[r²SCAN] CaSr2Li4Si2N6 (space group Cm), (2 0 -1) face (remark: may be polar): surface energy = 0.83 J/m²
[r²SCAN+rVV10] ordered Mg0.5Cd0.5Te (space group R32): formation energy = -0.62 eV per atom
[r²SCAN+rVV10] ordered Hg0.5Cd0.5Te (space group I-42m): density = 6.84 g/cm³, energy above competing phases = 55 meV/atom, cohesive energy = 2.05 eV/atom
[r²SCAN] Th3Sc5Cs2As4Te6 (space group R-3m): bulk modulus = 54 GPa
[r²SCAN+rVV10] In4GeTe3S (space group Pa-3): bulk modulus = 34 GPa
[r²SCAN+rVV10] SnO2 (space group Pbcn): shear modulus = 96 GPa, Young's modulus = 247 GPa; vs experiment: SnO2 (P42/mnm): shear modulus = 101 GPa (single crystal, Voigt-Reuss-Hill average of ultrasonic elastic constants), Young's modulus = 263 GPa (298 K)
[r²SCAN] SnCa4As4 (space group P21): density = 4.02 g/cm³, cohesive energy = 3.66 eV/atom
[r²SCAN] Sc5GeS5 (space group C2/m): elongation of the equilibrium shape = 1.02, flatness of the equilibrium shape = 1.1, share of the equilibrium shape on its main form of face = 36 %, mean surface energy of the equilibrium shape = 0.67 J/m², formation energy of a 5 nm particle = -1.855 eV per atom, sphericity of the equilibrium shape = 0.82
[r²SCAN] GaRh4Mg4Sc (space group R-3m): theoretical band gap = 0.00 eV
[r²SCAN] SnTaRu2 (space group I4/mmm): density = 13.05 g/cm³, energy above competing phases = -7 meV/atom, cohesive energy = 6.30 eV/atom, states at Fermi level = 0.34 per eV per atom
[GGA-PBEsol] Hf3AgB4Bi2 (space group P-6m2): magnetic moment = 0.00 μB per atom
[HSE06 with spin-orbit coupling] BiIn3Se (space group P21/m): narrowing of HSE06's band gap by spin-orbit coupling = 0.00 eV
[r²SCAN] TaCa3NaO6 (space group R-3c): magnetic moment = 0.00 μB per atom
[r²SCAN] MgCa2B12O21 (space group Pm): formation energy = -2.73 eV per atom
[r²SCAN] Pt3Ni2Ti4 (space group Cmmm), neutral nickel vacancy defect (Vac_Ni): change of the net moment by a vacancy = 0.62 μB
[rev-vdW-DF2] SrNdGaO4 (space group Cmcm): formation energy = -2.84 eV per atom
[RPBE] Zn2Be3Ni (space group R-3m), (0001) face: adsorption energy of Cl by RPBE = -1.72 eV, adsorption energy of OH by RPBE = -1.83 eV, adsorption energy of Cl less that of OH by RPBE = 0.11 eV
[r²SCAN+rVV10] Al6AsP5 (space group C2): shear modulus = 50 GPa, Young's modulus = 126 GPa
[r²SCAN] Al8BeZn3O16 (space group P-4m2): bulk modulus = 216 GPa
[r²SCAN+rVV10] ordered Cs2LiGa0.75Al0.25As2 (space group C2), (1 0 0) face: semilocal electron affinity = 0.18 eV, semilocal ionisation energy = 1.32 eV
[r²SCAN] FePd3Pb (space group I4/mmm): formation energy = -0.20 eV per atom
[r²SCAN] Ru2LuHo2Si3 (space group Cmcm): density = 8.82 g/cm³, energy above competing phases = 0 meV/atom, states at Fermi level = 0.36 per eV per atom
[r²SCAN+rVV10] NbLaO4 (space group I41/amd): magnetic moment = 0.00 μB per atom
[r²SCAN] double perovskite WCaSr2O6 (space group P21/c), (1 0 0) face: surface energy = 1.19 J/m²
[r²SCAN] TaSb3O8 (space group Pc): density = 6.99 g/cm³, energy above competing phases = -1 meV/atom, cohesive energy = 5.12 eV/atom
[r²SCAN] VNb11B12 (space group Pm): formation energy = -0.84 eV per atom
[r²SCAN+rVV10, against HSE06's band edges] AgSbS (space group Pnma), palladium substitutional on silver (Pd_Ag): defect's deepest level, from the nearer band edge = 0.29 eV, defect's acceptor level, above the valence-band top = 0.29 eV, defect's classical barrier to capture = 0.68 eV, peak energy of the acceptor's emission = 0.41 eV
[r²SCAN] IrSiAsP (space group P21/c), (0 0 1) face: surface energy = 1.33 J/m²
[r²SCAN] Sn26Cu5Pd21Zr26 (space group R3): magnetic moment = 0.00 μB per atom
[r²SCAN+rVV10] Ag4Ba4Cs (space group Pmmn): shear modulus = 6 GPa, Young's modulus = 15 GPa
[r²SCANh] IrCu15B16S32 (space group P-4): formation energy = -0.44 eV per atom
[HSE06] Ti3Ba4O10 (space group Fmm2): theoretical least direct gap = 4.12 eV, theoretical band gap with spin-orbit coupling = 3.87 eV